Calculated properties

When Cs3YBr6 (space group P42/m) is calculated with r2SCAN+rVV10, the mass density is 4.25 g/cm³, the decomposition energy (negative if stable) is -24 meV/atom and the cohesive energy is 3.72 eV per atom.
We ran r2SCAN+rVV10 on Na2SiB3 (space group R-3m) and found that its net magnetization is 0.00 μB/atom.
When Gd2Pt17 (space group R-3m) is calculated with DFT (PBE), the atomic volume is 17.5 Å3/atom.
We ran DFT (r2SCAN) on Cs2SnI2Cl2 (space group Fmm2) and found that its mass density is 3.86 g/cm³, its decomposition energy (negative if stable) is -9 meV/atom and its cohesive energy is 2.96 eV per atom.
When Ba2Mn2CuAlP4 (space group Pccm) is calculated with DFT (r2SCAN), the calculated lowest direct bandgap is 0.36 eV.
We ran DFT (PBE) on ScH3 (space group Fm-3m) and found that its atomic volume is 6.7 Å3/atom.
We ran hybrid DFT (HSE06) on BAsS3 (space group P213) and found that its calculated lowest direct bandgap is 3.35 eV.
We ran DFT (r2SCAN) on KCdP (space group P4/nmm) and found that its atomic volume is 25.8 Å3/atom.
When HgPt2I6 (space group Pc) is calculated with r2SCAN+rVV10, the formation enthalpy is -0.17 eV per atom.
When Fe2Cr3O8 (space group P4332) is calculated with r2SCAN+U, the formation enthalpy is -2.01 eV per atom.
When Si4H (space group P2/m) is calculated with DFT (PBE), the mass density is 1.75 g/cm³, the decomposition energy (negative if stable) is 43 meV/atom and the cohesive energy is 4.06 eV per atom.
When Th2Co9Ni8 (space group C2/m) is calculated with DFT (r2SCAN), the net magnetization is 0.96 μB/atom.
When belloite (Cu(OH)Cl) is calculated with constrained RPA (on PBEsol's bands without spin), the U_cRPA (frontier d bands) is 3.1 eV, the intra-atomic exchange parameter J_cRPA for the frontier d states is 0.38 eV, the U/W (cRPA, frontier d bands) is 2.31 and the energy needed to transfer an electron from one ion to another, normalized by its orbitals' broadening from hopping is 2.40.
We ran DFT (r2SCAN) on Lu5Ni2Bi (space group I4/mcm) and found that its atomic volume is 23.0 Å3/atom.
We ran DFT (PBE) on MnCuGe (space group F-43m) and found that its net magnetization is 1.31 μB/atom.
We ran DFT (r2SCAN) on BaTc4Sb12 (space group Im-3) and found that its net magnetization is 0.31 μB/atom.
When Cs2Se (space group Fm-3m) is calculated with rev-vdW-DF2, the formation enthalpy is -1.13 eV per atom.
We ran HSEsol on Na2TeBr6 (space group P-31m) and found that its calculated energy gap is 3.27 eV.
When Hf2IrB2 (space group P4/mbm) is calculated with DFT (r2SCAN), the net magnetization is 0.00 μB/atom.
In the lab, Cr2As (P4/nmm) shows an ordered moment of 1.34 μB (for Cr, the larger of two sites' moments, by neutron diffraction, on single crystals and powders). We ran DFT (PBE) on Cr2As (space group P4/nmm) and found that its largest atomic magnetic moment is 1.84 μB, its μ_0M_s is 0.00 T and its Fermi-level spin polarization magnitude is 0.0 %.
We ran DFT (PBE) on Pd6Pt2Se (space group Cmmm) and found that its formation enthalpy is -0.07 eV per atom.
We ran DFT (r2SCAN) on TaVN2 (space group P-6m2) and found that its K0 is 347 GPa.
When BeHf4N5 (space group R3m) is calculated with DFT (r2SCAN), the formation enthalpy is -1.71 eV per atom.
In experiments on AgBiSe2 (P-3m1), the density is 7.95 g/cm³ (300 K, X-ray density). We ran HSEsol on beta-AgBiSe2 and found that its calculated lowest direct bandgap is 1.34 eV, its mass density is 8.24 g/cm³ and its decomposition energy (negative if stable) is -5 meV/atom.
When Sc3Fe2Si3 (space group Cmcm) is calculated with DFT (PBEsol), the atomic volume is 15.3 Å3/atom.
We ran r2SCAN+U on Na5Fe3O8 (space group P-1) and found that its mass density is 3.94 g/cm³.
We ran DFT (r2SCAN) on FeMoN2 (space group P63/mmc) and found that its atomic volume is 9.7 Å3/atom.
When LaGaO3 (R-3c) is measured, the volume is 11.91 Å³/atom (diffraction). We ran DFT (PBE) on rhombohedral LaGaO3 (space group R-3c) and found that its atomic volume is 12.2 Å3/atom.
We ran DFT (r2SCAN) on Fe2Se3 (space group Cmc21) and found that its largest atomic magnetic moment is 3.40 μB, its μ_0M_s is 0.00 T and its energetic preference for ferromagnetism over the lowest-lying alternative ordering is -506 meV per magnetic atom.
We ran hybrid DFT (HSE06) on LaThTeBr5 (space group Pm) and found that its calculated lowest direct bandgap is 2.88 eV.
We ran hybrid DFT (HSE06) on Tl3ErBr6 (space group C2) (remark: 4f levels left out) and found that its calculated lowest direct bandgap is 3.91 eV.
We ran DFT (r2SCAN) on SrSiOS2 (space group P21/c) and found that its atomic volume is 23.9 Å3/atom.